Crystal; Symmetry; System; experiment; Functional; Remark; Result
cesium lead iodide dibromide; Cmc21; -; -; PBEsol; doubtful; static dielectric constant 15.4
TiTa5W6; Immm; (001) surface, 20.3 Å film; -; TM; doubtful: it includes the strain energy of another functional's geometry; γ_surf 3.34 J m⁻²
β-bismuth fluoride; -; (100) facet, 13.0 Å slab; -; HSE06; -; "⟨d_NN⟩ 2.158 angstrom; extent of the slab's atomic coordinates along the surface normal 12.32 angstrom; minimum interatomic distance 2.042 angstrom"
Tl2HgSiTe4; I-42m; neutral V_{Hg}, 32-atom host supercell; -; r2SCAN; doubtful: the moment doesn't fit the electron count, so bands are partly filled on this k-mesh; "net spin magnetization integrated over the cell 1.177 μB; maximum local spin moment 0.119 μB"
HfTaSi2C4; P3m1; (11-20) facet, 4.9 Å slab; -; rMS-RPBEl; -; density of states within about 0.2 eV of the Fermi energy 0.154 states/eV per atom
A15 Nb3Ge; Pm-3n; Pt substituting for Ge, 1 in 8; -; AM05; doubtful: it includes the strain energy of another functional's geometry; ΔE_sub -0.42 eV
ZnCrNiO4; Imma; N_{O} (next to 1 Cr, 2 Ni and 1 Zn), 1 out of 16; -; HSE06; -; ΔE_sub 3.74 eV
Zr2CoNi; P21/m; (100) facet, 9.8 Å slab; -; HSE06; -; calculated electronic band gap 0.00 eV
Ba2Sr2HfSnS8; Pm; -; -; PBEsol; -; volume per atom 27.6 Å^3/atom
TiZr4In; P2/m; -; -; r2SCAN+SOC; -; density of states within about 0.4 eV of the Fermi energy 1.195 states/eV per atom
SrAgBi; R-3m; (11-20) surface, 7.5 Å film; -; HSE06; -; work function 3.73 eV
pyrite-type GeN2; Pa-3; (110) surface, 9.9 Å film; -; MS-B86bl; doubtful; work function 4.82 eV
Ruddlesden-Popper Sr2TiO4; I4/mmm; Gd substituting for Ti, 1 in 5; undoped Sr2TiO4 (I4/mmm): band gap = 3.52 eV (powder, 295 K, diffuse reflectance); HSE06; -; "calculated width of the largest electronic gap close to E_F 2.647 eV; calculated HOMO-LUMO gap 1.249 eV; net spin magnetization integrated over the cell 6 μB; maximum local spin moment 6.648 μB"
L10 manganese aluminum; -; -; MnAl (τ, P4/mmm): ordered moment = 1.94 μB (for Mn); HSE06; -; "density of states within about 0.4 eV of the Fermi energy 0.380 states/eV per atom; near-E_F spin polarization -44.18 %; maximum local spin moment 3.884 μB"
Ni7Sn; Fm-3m; neutral N interstitial, 32-atom cell; -; PBEsol; -; "density of states within about 0.4 eV of the Fermi energy 1.288 states/eV per atom; near-E_F spin polarization -27.15 %; net spin magnetization integrated over the cell 6.805 μB; maximum local spin moment 0.568 μB"
Sn3PbSi2; I-4m2; -; -; r2SCAN; -; "a 4.398 angstrom; c-axis lattice parameter 18.97 angstrom; D_calc 5.608 g/cm3; ⟨d_NN⟩ 2.674 angstrom; average distance from Pb to its 4 nearest neighbors 2.852 angstrom"